DFT results

Within r2SCAN meta-GGA, AcAg2BS4 (space group I222) (-3.6% uniaxial strain along [100]) is found to have a maximum first-shell bond length around silver of 2.556 Å and a mean transverse normal strain of 1.383 %.
Within PET-MAD-S 1.6 (machine-learned potential), trigonal CaSiTeO$_6$ (space group P312) is found to have a minimum optical phonon frequency ω$_{min}$ at the Γ point (imaginary modes negative) of 195.9 1/cm, a directionally averaged lattice thermal conductivity κ$_L$ at 300 K of 13.83 W/(m K), a basal-plane (⊥ c) lattice thermal conductivity at T = 300 K of 17.49 W/(m K), a lattice thermal conductivity κ$_L$ along c at 300 K of 6.504 W/(m K) and an average lattice thermal conductivity of the isotopically pure crystal at 300 K of 14.14 W/(m K).
tetragonal LaSc (space group P4/nmm) was studied in DFT (PBEsol), where its density of states within about 0.2 eV of the Fermi energy equals 1.818 states/eV per atom, its free-carrier plasma energy averaged over all directions equals 3.618 eV, its bare in-plane plasma frequency ω$_p$,ab equals 4.192 eV, its bare c-axis plasma frequency ω$_p$,c equals 2.027 eV, its orientation-averaged ρλ product equals 11.39 10⁻¹⁶ Ω m² and its product of resistivity and electron mean free path in the ab plane equals 8.722 10⁻¹⁶ Ω m².
Within r2SCAN meta-GGA, GaAlNP (space group P3m1) is found to have an a of 3.516 Å, a lattice parameter c of 5.792 Å, a calculated density of 3.794 g/cm³, a mean nearest-neighbour (NN) spacing of 2.034 Å, a minimum first-shell coordination distance d$_{min}$ of N of 1.881 Å and a maximum first-shell bond length around nitrogen of 2.113 Å.
rhombohedral In$_5$N$_4$P (space group R3m) (-1.5% uniaxial strain along [0001]) was studied in DFT (PBEsol), where its density of states within about 0.2 eV of the Fermi energy equals 0.065 states/eV per atom, its strain energy per atom equals 2.160 meV/atom and its uniaxial stress (tension positive) equals -2.606 GPa.
Within HSE06 hybrid DFT, orthorhombic W$_2$TaC$_2$ (space group Immm) is found to have a minimum optical phonon frequency ω$_{min}$ at the Γ point (imaginary modes negative) of 120.2 1/cm.
trigonal Pt$_2$HfSe$_5$Te (space group P3m1) (-2.4% biaxial strain in the (0001) plane) was studied in rVV10 (remark: without LO-TO splitting), where its highest phonon wavenumber at q = 0 (without LO–TO splitting) equals 216 1/cm.
Within rVV10, orthorhombic VSc$_3$O$_4$Br$_4$ (space group Fmm2) (at 1.5 GPa) is found to have an atomic volume of 19.2 A^3/atom.
Within PET-OMat-S (machine-learned potential), trigonal cesium hexachloroplutonate(IV) (space group P-3m1) (+2.4% biaxial strain in the (11-20) plane, other dimensions held) is found to have a minimum optical phonon frequency ω$_{min}$ at the Γ point (imaginary modes negative) of 19.71 1/cm.
Within PET-OMat-S (machine-learned potential), BaPb2Br5Cl (space group Cm) is found to have an atomic volume of 37.8 A^3/atom.
Sr2Ru4Ge2AsP (space group Amm2) (+1% biaxial strain in the (100) plane) was studied in rev-vdW-DF2, where its density of states within about 0.2 eV of the Fermi energy equals 0.453 states/eV per atom.
MgZn2S2Se (space group I-4m2) was studied in DD-r2SCANH, where its theoretical E$_g$ equals 3.69 eV.
orthorhombic Al$_2$In$_3$P$_3$As$_2$ (space group Imm2) was studied in r2SCAN meta-GGA, where its atomic volume equals 24.5 A^3/atom.
tetragonal Al$_2$RhRu$_3$Ti$_2$ (space group I-4m2) was studied in vdW-DF3-opt1, where its density of states within about 0.2 eV of the Fermi energy equals 0.480 states/eV per atom.
Within DFT (PBEsol), orthorhombic Sn$_4$Se$_2$STe (space group Cmmm) is found to have a theoretical E$_g$ of 0.00 eV.
Within r2SCAN+D3(BJ), C3IN (space group P21/m) (remark: without LO-TO splitting) is found to have a highest phonon wavenumber at q = 0 (without LO–TO splitting) of 2290 1/cm.
Within SG4, Ga2AlN2As (space group P3m1) (at 6 GPa) is found to have a theoretical E$_g$ of 0.00 eV.
wurtzite InSb (space group P63mc) (+0.75% uniaxial strain along [0001]) was studied in DFT (PBEsol) (remark: without LO-TO splitting), where its highest phonon wavenumber at q = 0 (without LO–TO splitting) equals 174 1/cm. Measurements on unstrained InSb (F-43m) find a highest zone-centre phonon of 184.8 cm⁻¹.
Within r2SCAN+D4, orthorhombic ordered K$_{0.75}$Na$_{0.25}$Cl (space group Cmmm) is found to have a minimum optical phonon frequency ω$_{min}$ at the Γ point (imaginary modes negative) of 62.66 1/cm, an average electronic part of the relative permittivity of 2.301 and a static refractive index n(0) averaged over directions of 1.517.
rhombohedral ZnLi$_4$As$_2$ (space group R-3m) was studied in LDA+SOC, where its theoretical lowest direct band-gap energy E$_{dir}$ equals 1.251 eV.
rock-salt TaC (space group Fm-3m) (+1.5% uniaxial strain along [111]) was studied in DFT (PBEsol), where its atomic volume equals 11.0 A^3/atom. In the lab, unstrained TaC (Fm-3m) shows a volume of 11.04 Å³/atom (diffraction).
Within DFT (PBEsol), hexagonal NiIr$_3$ (space group P-6m2) is found to have a density of states within about 0.2 eV of the Fermi energy of 1.365 states/eV per atom, a Fermi-surface average of v$_F$ of 3.429 10⁵ m/s, a free-carrier plasma energy averaged over all directions of 6.786 eV, a bare in-plane plasma frequency ω$_p$,ab of 6.928 eV, a bare c-axis plasma frequency ω$_p$,c of 6.493 eV and an orientation-averaged ρλ product of 5.142 10⁻¹⁶ Ω m².
trigonal Zn$_5$MgTe$_6$ (space group P3m1) was studied in DFT-LDA, where its average electron effective mass equals 0.10 m_0.
Within vdW-DF, rhombohedral AlGa$_2$InP$_4$ (space group R3m) is found to have an atomic volume of 23.5 A^3/atom.